| Formula | Symmetry | Case | Method | Remark | Result | measured |
|---|---|---|---|---|---|---|
| NaSi2N3 | #36 | uniaxial [010] strain of -2.4%, laterally clamped | HSE06 hybrid DFT | - | calculated direct band gap 6.029 eV | - |
| ordered GeS0.5Se0.5 | #31 | - | rev-vdW-DF2 | - | atomic volume 22 A^3/atom | - |
| ordered ZnS0.5Se0.5 | #115 | -1.5% uniaxial strain parallel to [100] | DFT (PBEsol) | - | lattice parameter c 5.548 angstrom; ρ_calc 4.863 g/cm3; mean nearest-neighbour (NN) spacing 2.353 angstrom; minimum distance from Zn to its nearest neighbors 2.329 angstrom; largest Zn–ligand distance in the first coordination shell 2.423 angstrom | - |
| rutile MgF2 | P42/mnm | - | GW (G0W0 from PBE) | - | calculated direct band gap 11.13 eV | band gap 12.4 eV (reflectance) |
| ZrBaPI | #160 | -2.4% biaxial strain parallel to (10-10), zero out-of-plane strain | DFT (PBEsol) | - | density of states N(E) averaged over approximately E_F ± 0.2 eV 0.369 states/eV per atom; E(ε) − E(0) 12.31 meV/atom; half-trace of the in-plane stress tensor (compression negative) -3.073 GPa | - |
| Bi2S3 | - | sheet, +3.6% biaxial strain in its plane | PBE+D3 | - | IP 6.4 eV | - |
| CoCrTe2 | #164 | - | SevenNet-l3i5 (machine-learned potential) | without LO-TO splitting | top zone-centre optical mode 209 cm^-1 | - |
| CoNiGeSi | P21/m | -4.5% biaxial strain in the (001) plane | DFT (PBEsol) | - | atomic volume 12 A^3/atom | - |
| NaO | #189 | - | DFT (PBEsol) | without LO-TO splitting | top zone-centre optical mode 869 cm^-1 | highest zone-centre phonon 794 cm⁻¹ (powder, Raman) |
| PtRuCd6C2 | #123 | - | DFT (PBEsol) | - | density of states N(E) averaged over approximately E_F ± 0.2 eV 0.667 states/eV per atom; spin polarisation near the Fermi level -37.10 % | - |
| fluorite-type PtAl2 | Fm-3m | on the lattice of PtGa2 | r2SCAN meta-GGA | - | mean nearest-neighbour (NN) spacing 2.570 angstrom; Al-site bond length averaged over the 4 nearest neighbours 2.570 angstrom | - |
| MoCoTa | #156 | - | DFT (PBE) | - | formation energy per atom 0.2 eV/atom | - |
| Sr3Nb2SnO9 | P4/mmm | - | MACE-MPA-0 (machine-learned potential) | - | formation energy per atom -2.7 eV/atom | - |
| Ag2La | #74 | - | r2SCAN meta-GGA | - | atomic volume 24 A^3/atom | - |
| SnReS3Se | P3m1 | at 0.5 GPa | rVV10 | - | magnetic moment 0.1 μB/atom | - |
| ordered In0.5Ga0.5S0.25Se0.75 | #156 | under 2 GPa | r2SCAN+D3(BJ) | - | a 3.795 angstrom; lattice parameter c 15.85 angstrom; ρ_calc 5.361 g/cm3; mean nearest-neighbour (NN) spacing 2.500 angstrom; minimum distance from Se to its nearest neighbors 2.461 angstrom; largest Se–ligand distance in the first coordination shell 2.588 angstrom | - |
| HfSnSi2O8 | Pm | +3% biaxial strain in the (001) plane | DFT (PBEsol) | - | hole effective mass m_h* harmonically averaged over directions 1.742 m₀; half-trace of the in-plane stress tensor (compression negative) 9.583 GPa | - |
| Hg3Cd3MgTe7 | #160 | - | PET-OMat-S (machine-learned potential) | - | B_0 33 GPa | - |
| SiGe3 | P63mc | - | PBE0 | - | calculated energy gap 1.4 eV | - |
| 4H-Ge | P63/mmc | +5.4% shear strain between [1-100] and [11-20] | Tersoff (force field) | - | lowest zone-centre optic mode frequency (negative when imaginary) 73.57 cm^-1 | - |
| NbScO4 | #4 | - | DFT (PBEsol) | - | calculated direct band gap 2.689 eV | NbScO4 (monoclinic wolframite-type, P2/c): band gap 4.8 eV (powder, UV-vis diffuse reflectance) |
| TiLa2ZnO6 | #148 | - | DFT-LDA | - | calculated direct band gap 3.043 eV | TiLa2ZnO6 (P21/c): band gap 3.9 eV (powder, diffuse reflectance) |
| eskolaite (Cr2O3) | - | - | DFT (PBE) | - | maximum local spin moment 2.814 μ_B | ordered moment 2.8 μB (corundum, for Cr, neutron diffraction) |
| TiTaCN | Cm | - | DFT (PBEsol) | - | ρ_calc 10.35 g/cm3; mean nearest-neighbour (NN) spacing 2.143 angstrom; a 13.39 angstrom; b-axis lattice constant 3.066 angstrom; lattice parameter c 6.135 angstrom; lattice angle β of the conventional cell 103.2 ° | - |
| orthorhombic NiGe | Pnma | - | r2SCAN meta-GGA | - | atomic volume 13 A^3/atom | volume 13.40 Å³/atom (diffraction) |
| WVN2 | #25 | under 10 GPa | DFT (PBEsol) | - | largest W–ligand distance in the first coordination shell 2.125 angstrom; volumetric change -2.489 % | - |
| Fe4NbTi | #216 | - | DFT (PBE) | - | formation energy per atom -0.2 eV/atom | - |
| GeNBr | - | 2D sheet, in the unit cell of SnNBr | HSE06@PBE | - | IP 7.6 eV | - |
| ordered Mg0.25Cd0.5Zn0.25S | #156 | uniaxial [11-20] strain of -3.6%, laterally clamped | DFT (PBEsol) | - | mean nearest-neighbour (NN) spacing 2.392 angstrom; minimum distance from Mg to its nearest neighbors 2.408 angstrom; largest Mg–ligand distance in the first coordination shell 2.414 angstrom | - |
| tetragonal BaO2 | I4/mmm | +3.6% shear strain between [001] and [100] | DFT (PBE) | without LO-TO splitting | top zone-centre optical mode 881 cm^-1 | unstrained BaO2 (I4/mmm): highest zone-centre phonon 843 cm⁻¹ (powder, Raman) |
| V3AlNaO8 | #8 | - | PBE+U | - | a 12.24 angstrom; b-axis lattice constant 3.810 angstrom; lattice parameter c 6.390 angstrom; lattice angle β of the conventional cell 107.7 ° | - |
| PdCoSi2 | #4 | - | PET-OMat-S (machine-learned potential) | - | B_0 182 GPa | - |